DFT results

1. InGaAlAs3 (space group P3m1, trigonal): GW (G0W0@PBE) computed minimum direct band gap 0.628 eV
2. ordered Ta0.5Nb0.5C (space group P-6m2, hexagonal), +1.5% equibiaxial strain in (0001): WC mean atomic volume 11.6 Å³ per atom
3. MgCdZnO3 (space group P-3m1), +2% biaxial strain in the (11-20) plane: SevenNet-l3i5 (machine-learned potential) mean atomic volume 11.3 Å³ per atom
4. WTe2, two-dimensional crystal, ΔL/L_0 = +4% along the in-plane direction orthogonal to a shortest lattice vector, other dimensions clamped: MACE-MPA-0 (machine-learned potential) E(ε) − E(0) 17.56 meV atom⁻¹, uniaxial stress (tension positive) 3.690 N/m
5. Zn4TeSeS2 (space group Cm, monoclinic): PBEsol reciprocal of the direction-averaged inverse hole effective mass 0.302 m_0
6. KSnSb (space group P63mc, hexagonal): PET-OMAD-S+D3(BJ) (machine-learned potential) elastic constant C44 18.76 GPa, ν (Hill average) 0.261, longitudinal wave velocity of the polycrystalline aggregate 3.072 km/s, v_t (polycrystal) 1.746 km/s, Θ_D (elastic) 179.5 K
7. WTi3Si4 (space group Pmm2, orthorhombic), at a pressure of 6 GPa: r2SCAN unit-cell parameter a 2.946 Å, b 8.094 Å, unit-cell edge length c 4.773 Å, crystal density 6.417 g/cc, mean nearest-neighbour distance 2.596 Å, shortest center-to-vertex distance in the W coordination polyhedron 2.579 Å
8. NbReS4, sheet: PBE computed energy band gap 1.23 eV
9. PbTe (space group P63/mmc): B3PW91 (remark: doubtful: the gap is so narrow that the bands may be crossed or inverted) computed energy band gap 0.05 eV [measured: PbTe (Fm-3m): band gap = 0.31 eV (direct)]
10. CsCuCl3 (space group C2221, orthorhombic), -0.5% equibiaxial strain in (001): PBEsol reciprocal of the direction-averaged inverse hole effective mass 2.044 m_0, E(ε) − E(0) 0.265 meV atom⁻¹, average in-plane stress (tensile positive) -0.190 GPa
11. In3GaTe2Se2 (space group P3m1, trigonal), -3.6% equibiaxial strain in (0001): B3LYP computed energy band gap 1.25 eV
12. Hg2Zn6S7Se (space group P3m1, trigonal): PBE computed minimum direct band gap 0.787 eV
13. fluorite-type CoSi2 (space group Fm-3m, cubic), -3% equibiaxial strain in (001): GFN1-xTB (tight binding) mean atomic volume 13.5 Å³ per atom [measured: unstrained CoSi2 (Fm-3m): volume = 12.87 Å³/atom (diffraction)]
14. CrOBr, sheet, +1.5% biaxial strain in its plane: PBE+U electron effective mass m* 1.01 m_0
15. Ga2AlAs3 (space group P3m1, trigonal), +2.4% equibiaxial strain in (0001): PBEsol computed energy band gap 0.32 eV
16. Au5Sn (space group R32, rhombohedral), -4.5% [1-100] uniaxial strain: LDA mean atomic volume 17.2 Å³ per atom [measured: unstrained Au5Sn (R32): volume = 17.88 Å³/atom (diffraction)]